First-principles data

With DFT (PBE), we obtain for MgGa2S2Se2 (C2) (+2.25% biaxial strain in the (001) plane, other dimensions held) (remark: doubtful) a mh* (harmonic average over directions) of 0.615 m₀.

Calculations on Hf8Al4CN3 (P-3m1, no. 164) ((0001)-plane biaxial strain: +1.5%) with DFT (PBEsol) yield an electronic DOS in a window of about ±0.4 eV centered on the Fermi energy of 0.332 states/eV per atom, a strain energy of 6.016 meV per atom and a mean biaxial stress (tension positive) of 4.278 GPa.

Calculations on Mn3Se2 (P4mm, no. 99) with DFT (PBE) yield an electronic DOS in a window of about ±0.2 eV centered on the Fermi energy of 0.716 states/eV per atom, a degree of spin polarisation around EF of -29.36 % and a maximum spin magnetic moment on a single atom of 2.416 Bohr magnetons.

With DFT (PBE), we obtain for LaTiO2Te (P4/mmm) a net spin moment of 0.03 μB/atom.

With DFT (PBEsol), we obtain for Heusler Ru2FeSn an elastic stiffness constant C12 of 177.1 GPa, an elastic stiffness constant C44 of 116.3 GPa, a maximum spin magnetic moment on a single atom of 3.066 Bohr magnetons, a νH of 0.314, a polycrystalline longitudinal elastic wave velocity vl of 5.718 km s⁻¹ and a polycrystalline transverse sound velocity of 2.980 km s⁻¹. In experiments on it, the ordered moment is 3.16 μB (for Fe, at 15 K, by neutron diffraction, on a powder).

With GFN1-xTB (tight binding), we obtain for Ga4PAs2Sb (Amm2, no. 38) (+1% strain applied along the [010] axis) a volume of 24.9 Å³ per atom.

With DFT (PBEsol), we obtain for calcite-type GaBO3 ((0001)-plane biaxial strain: -2.4%) (remark: doubtful) a mh* (harmonic average over directions) of 1.693 m₀.

With BLYP+D3(BJ), we obtain for 15R-SiC (R3m, no. 160) ((0001)-plane biaxial strain: -1%) a mh* (harmonic average over directions) of 0.755 m₀. Experiment gives unstrained SiC (6H, P63mc) a hole mass of 1 m_e.

With PET-OMat-S (machine-learned potential), we obtain for a sheet of Bi3SbSe2Te4 (+0.75% equibiaxial in-plane strain) a strain energy of 0.736 meV per atom and a mean in-plane stress (σxx + σyy)/2 (negative in compression) of 0.472 N/m.

With DFT (PBEsol), we obtain for MnFeCr4S8 (F-43m, no. 216) (remark: not the ground state) a cell length a of 9.876 angstrom, a mass per unit volume of 3.966 g/cm3 and a mean NN distance of 2.318 angstrom.

With DFT (PBE), we obtain for GeSiO4 (I-4, no. 82) (remark: doubtful) a mh* (harmonic average over directions) of 5.740 m₀.

With TPSS, we obtain for cubic CdTe ((110)-plane biaxial strain: -1%) a volume of 35.7 Å³ per atom. As measured, unstrained CdTe (F-43m) has a volume of 34.01 Å³/atom (diffraction).

Calculations on C15 Laves phase TaV2 ((001)-plane biaxial strain: +3.6%) with PW91 yield a volume of 15.6 Å³ per atom. Experiment gives unstrained TaV2 (Fd-3m) a volume of 15.29 Å³/atom (diffraction).

Calculations on IrCuCd4Al2 (R3m, no. 160) with SevenNet-l3i5 (machine-learned potential) yield a formation enthalpy of -0.04 eV atom⁻¹.

With DFT (PBEsol), we obtain for wurtzite CdO (+2% biaxial (0001) strain at constant perpendicular cell length) a mean NN distance of 2.224 angstrom, a shortest bond length from Cd to its first coordination sphere of 2.224 angstrom and a first-shell Cd bond distance (max.) of 2.245 angstrom.

With DFT (PBE), we obtain for cubic ZrO2 (Fm-3m) (at 4 GPa) a lowest zone-centre optic mode frequency (negative when imaginary) of 238.7 1/cm.

With RPBE, we obtain for Sc2ZrN2S2 (P-6m2, no. 187) a calculated band gap of 0.68 eV.

With DFT (PBEsol), we obtain for LiRhAl2 (Fm-3m) (+2% biaxial strain in the (001) plane) a mass per unit volume of 5.006 g/cm3, a mean NN distance of 2.605 angstrom, a shortest bond length from Rh to its first coordination sphere of 2.605 angstrom, a first-shell Rh bond distance (max.) of 2.605 angstrom and a relative change in the (001) interplanar spacing of -2.440 %.

With PET-MAD-S 1.6 (machine-learned potential), we obtain for Pb2HfTiO6 (Pmm2) a volume of 13.6 Å³ per atom.

Calculations on LaAlSi (I4_1md, no. 109) ((001)-plane biaxial strain: +2%) with PBE+D3 yield a strain energy of 7.666 meV per atom and a mean biaxial stress (tension positive) of 2.727 GPa.

With PET-OMat-S+D3(BJ) (machine-learned potential), we obtain for In2GaAs3 (P3m1, no. 156) (+4.5% biaxial (0001) strain at constant perpendicular cell length) a strain energy of 40.95 meV per atom and a mean biaxial stress (tension positive) of 4.907 GPa.

With DFT (PBE), we obtain for Si4GeC3 (P-43m) (+1% uniaxial strain along [111]) a strain energy of 1.178 meV per atom and a σ_uniaxial (tensile > 0) of 3.022 GPa.

Calculations on Ba3HfZr2O9 (Cmmm, no. 65) with r2SCAN meta-GGA yield a mass per unit volume of 6.889 g/cm3, a mean NN distance of 2.262 angstrom, a cell length a of 5.929 angstrom, a lattice constant b of 17.79 angstrom, a c lattice constant of 4.192 angstrom and a mean bond length between the Zr site and its 6 nearest neighbours of 2.102 angstrom.

Calculations on Ta4S3Se5 (Pm, no. 6) ((001)-plane biaxial strain: -1%) with PBE+D3(BJ) yield a first-shell S bond distance (max.) of 2.469 angstrom and a relative change in the (001) interplanar spacing of 0.277 %.